Calculations on Hf2SrPbO6 [P4/mmm, #123] (at 3 GPa) with TPSS yield a mean atomic volume of 13.8 Å³/atom.
Experiment gives HgTe (F-43m) a bulk modulus of 42.3 GPa. Calculations on cinnabar mercury telluride with SevenNet-0 (machine-learned potential) yield a K0 of 23 GPa.
Measurements on unstrained AlN (P63mc) find a band gap of 6.0 eV (direct). Calculations on wurtzite AlN [P63mc] (+1% biaxial strain in the (0001) plane) with HSE yield a calculated Eg (direct) of 5.164 eV.
With DFT-LDA, we obtain for ordered Sn0.125Si0.375Ge0.5 [P-43m, #215] a formation enthalpy of 0.05 eV/atom.
Calculations on FeMnCaP2 [I-4m2, #119] with SevenNet-0 (machine-learned potential) yield a formation enthalpy of -0.83 eV/atom.
Calculations on Ge2SSe [P21/c] with TASK yield a harmonic average of the effective mass of holes over crystal directions of 0.443 m₀.
With MACE-MPA-0+D3(BJ) (machine-learned potential), we obtain for B20 RuGe [P213] (+1.5% biaxial strain in the (001) plane) a lowest zone-centre optic mode frequency (negative when imaginary) of 119.2 cm^-1.
With GGA-PBEsol, we obtain for GaScO3 [R3c, #161] (at 2.5 GPa) a mean atomic volume of 10.6 Å³/atom.
With GGA-PBE, we obtain for hexagonal barium zirconium selenide [P6_3/mmc, #194] (at 2 GPa) a mean atomic volume of 27.7 Å³/atom.
Calculations on PbAgAs [P4_2/mmc, #131] (at 3 GPa) with SevenNet-l3i5 (machine-learned potential) yield a lowest zone-centre optic mode frequency (negative when imaginary) of -50.36 cm^-1.
With DFT-LDA, we obtain for Mo2V2O11 [R-3m, #166] a calculated Eg (direct) of 0.668 eV.
Calculations on ordered NiSi0.25Ge0.75 [Pm, #6] (+3% biaxial strain in the (100) plane) with GGA-PBEsol (remark: doubtful) yield an elastic strain energy of 14.68 meV per atom.